Crystal	Space group	Case	experiment	Functional	Remark	Result
AlNbMo2	Fm-3m	-	-	MACE-MPA-0 (machine-learned potential)	-	bulk elastic modulus 157 GPa
AuInO2	R-3m	-	-	PBEsol	-	formation enthalpy -1.04 eV atom⁻¹
TiZr2TaSe8	C2/m	+0.75% equibiaxial strain in (100)	-	PBEsol	doubtful: the average over energy may be far from the value at the Fermi level itself, and can even change the other way	DOS near EF (about ±0.4 eV) 0.360 states/eV per atom
sodium germanate (Na2GeO3)	Cmc2_1	-	-	PBEsol	-	effective mass of electrons 0.42 m_0
WMoSSe3	Cm	-	-	PET-OMat-S+D3(BJ) (machine-learned potential)	-	formation enthalpy -0.71 eV atom⁻¹
delafossite AgTaN2	R-3m	-	-	PBEsol	-	effective mass of electrons 0.33 m_0
In2GaAl3N6	Cm	-	-	PBEsol	-	V/N 12.1 Å³/atom
K2ZrWCl6	P-3m1	-	-	HSE06@PBE	-	calculated E_gap 0.82 eV
boron nitride (BN)	Fmm2	-	-	r2SCAN+rVV10	-	total energy with respect to the P63/mmc structure -0.23 meV atom⁻¹
Fe2CoNi2	R-3m	-0.75% equibiaxial strain in (0001)	-	PBEsol	-	lattice strain perpendicular to the (0001) planes 0.388 %
Pb5MgS4Se2	Amm2	-	-	LDA	doubtful	effective mass of electrons 0.19 m_0
manganese selenide (MnSe)	P6_3/mmc	-	MnSe (cubic, Fm-3m): density = 5.45 g/cm³ (298 K)	PBEsol	not the ground state	cell parameter a 3.755 Å; crystal density 6.472 g cm⁻³
YAl3O6	C2/m	-	-	LDA	doubtful	harmonic mean of the directional hole effective masses 1.774 m_0
Fe4Ni	Fmmm	-2% equibiaxial strain in (001)	-	PBEsol	-	cell parameter a 2.773 Å; lattice constant b 3.831 Å; unit-cell parameter c 19.88 Å; crystal density 8.869 g cm⁻³; mean nearest-neighbour (NN) spacing 2.365 Å; minimum distance from Fe to its nearest neighbors 2.365 Å
Hg2GeSe4	I-4	+0.5% equibiaxial strain in (100)	unstrained Hg2GeSe4 (I-4): band gap = 1.17 eV (powder, UV-vis diffuse reflectance)	HSE06@PBE	-	calculated E_gap 1.16 eV
Hf2CN	Pmmm	-	-	optB88-vdW	doubtful: it includes the strain energy of another functional's geometry	total-energy difference E − E(ordered Pm) -1.321 meV atom⁻¹
Sn2Ge2Se5S3	-	2D sheet, -2.4% equibiaxial in-plane strain	-	PBE	doubtful: the gap is so narrow that the bands may be inverted	harmonic mean of the directional hole effective masses 0.336 m_0
TaCoAl2	P4/mmm	-	-	PBEsol	-	DOS near EF (about ±0.2 eV) 0.692 states/eV per atom; average electron speed at the Fermi level 3.653 10⁵ m/s
GaAlP2	P3m1	-	-	PBEsol	without LO-TO splitting	maximum zone-center phonon frequency (no LO-TO splitting) 462 1/cm
L12 Cu3Al	Pm-3m	-	-	PBE	-	bulk elastic modulus 132 GPa
TaNbC2	P-6m2	-	-	PBE	-	cell parameter a 3.054 Å; unit-cell parameter c 5.752 Å; crystal density 10.65 g cm⁻³; mean nearest-neighbour (NN) spacing 2.273 Å
In2Al3P2As3	R3m	-	-	MACE-MPA-0+D3(BJ) (machine-learned potential)	-	formation enthalpy -0.32 eV atom⁻¹
BaSrHf2O6	P4/nbm	-	-	LDA	doubtful: it includes the strain energy of another functional's geometry	total-energy difference E − E(ordered I-42m) 0.213 meV atom⁻¹
InAl2As3	P3m1	-2% equibiaxial strain in (0001)	-	PBEsol0	-	calculated Eg^dir 2.198 eV
Co3Cu2	P3m1	-2% equibiaxial strain in (0001)	-	PBE	-	cell parameter a 2.455 Å; unit-cell parameter c 21.06 Å; crystal density 9.180 g cm⁻³; mean nearest-neighbour (NN) spacing 2.448 Å; minimum distance from Cu to its nearest neighbors 2.455 Å; longest Cu–neighbour distance in the first coordination sphere 2.591 Å
Li2FeNi3O8	R-3m	uniaxially strained by -1.5% along [0001]	-	PBEsol	doubtful	E_strain 1.532 meV atom⁻¹; uniaxial normal stress (compression negative) -3.337 GPa
ferroelectric LiTaO3	R3c	+2.25% biaxial strain in the (0001) plane	-	PBE	-	E_strain 7.266 meV atom⁻¹; average in-plane stress (tensile positive) 4.531 GPa
2H-germanium	-	-	Ge (P63/mmc): a = 3.986, c = 6.577 Å (nanostructure, synchrotron X-ray diffraction); Ge (diamond cubic, Fd-3m): density = 5.36 g/cm³	PBEsol	-	crystal density 5.255 g cm⁻³; mean nearest-neighbour (NN) spacing 2.457 Å; cell parameter a 4.006 Å; unit-cell parameter c 6.604 Å; ⟨d⟩ from the Ge site to its 4 NNs 2.461 Å
Cr4TiCN4	P3m1	-	-	SevenNet-l3i5 (machine-learned potential)	-	formation enthalpy -0.58 eV atom⁻¹
SnSi3C2Ge2	Pm	-	-	PBE	-	DOS near EF (about ±0.2 eV) 0.258 states/eV per atom
GaSe	-	sheet, +1.5% uniaxial strain in its plane, at right angles to a shortest lattice vector	-	MACE-MPA-0 (machine-learned potential)	-	E_strain 1.393 meV atom⁻¹; uniaxial stress (tension positive) 0.940 N/m
SnO2	P3121	-	SnO2 (tetragonal, P42/mnm): formation enthalpy = -580.7 kJ/mol (298 K)	PBE	-	formation enthalpy -1.25 eV atom⁻¹